DFT results

According to r2SCAN+rVV10, the (114) surface of Cs2YbI4 in I4/mmm (remark: perhaps lowered by a distortion) has a surface energy of 0.33 J/m2.
At the r2SCAN+U level, a neutral oxygen vacancy (V_O) in double perovskite WCoBa2O6 (O-rich) shows a defect formation energy of 5.96 eV.
At the HSE06 hybrid DFT level, rhombohedral HfPbO3 in R3c shows a calculated band gap of 4.08 eV. In experiments on HfPbO3 (perovskite, Pbam), the band gap is 3.4 eV (optical measurement).
At the r2SCAN+rVV10 level, hexagonal BaBr2 in P-62m shows an energy of formation of -2.56 eV/atom. As measured, BaBr2 (Pnma) has a formation enthalpy of -758 kJ/mol, or -2.62 eV/atom (298 K).
At the PBEsol level, Al2O3: α-Al2O3 with 1 Ga and 1 O added, and 1 Al removed, structure 0278c5 shows an energy from the start of 0.22 eV.
According to r2SCAN+rVV10, rhombohedral ordered In0.5Al0.5F3 in R-3 has a holes' distance to the next band at their edge of 0.12 eV, a holes' least distance to the next band, among the states near their edge of 0.00 eV, a distance from the electrons' edge to the other spin's of 0.00 eV and a distance from the holes' edge to the other spin's of 0.00 eV.
At the r2SCAN (Freysoldt) level, S-doped Al28Ga20N48 shows a (+/−) depth of -0.613 eV and an optical ionisation energy of 0.000406 eV.
According to PBEsol, Si: silicon with 2 Si and 1 Sn added, structure d43eb7 has an energy from the start of -0.62 eV.
At the r2SCAN meta-GGA level, MgCu2-type Rh2Ba shows a volume of 20.3 Å³/atom.
At the r2SCAN meta-GGA level, cubic CuNiY2 in Pm-3m shows a density of 6.25 g/cm³, an energy above competing phases of 48 meV/atom, a cohesive energy of 4.46 eV/atom and a states at Fermi level of 0.74 per eV per atom.
At the r2SCAN meta-GGA level, orthorhombic MoNa3O3N in Pmn2_1 shows a volume of 15.8 Å³/atom. Experimentally, MoNa3O3N (Pmn21) has a volume of 15.96 Å³/atom (diffraction).
At the r2SCAN meta-GGA level, ZnAl2S4 in Pmm2 shows a net moment of 0.00 μB/atom.
According to the study of a defect (r2SCAN+rVV10, against HSE06's band edges), interstitial hydrogen (H_i) in rhombohedral Hf6CCl12 in R-3 has a defect's formation energy in mid-gap, under the growth that favours it of 0.94 eV.
According to r2SCAN meta-GGA, the (310) surface of La2MgNi2 in P4/mbm (no spin) has a work function of 3.02 eV.
At the PBEsol level, HfO2: polar orthorhombic HfO2 with 2 Si added, and 2 Hf and 1 O removed, in charge state +2, structure 4fed08 shows an energy from the start of -0.18 eV.
According to r2SCAN+rVV10, tetragonal Zn2GeSe4 in I-42m has a density of 5.14 g/cm³, an energy above competing phases of 4 meV/atom and a cohesive energy of 3.20 eV/atom.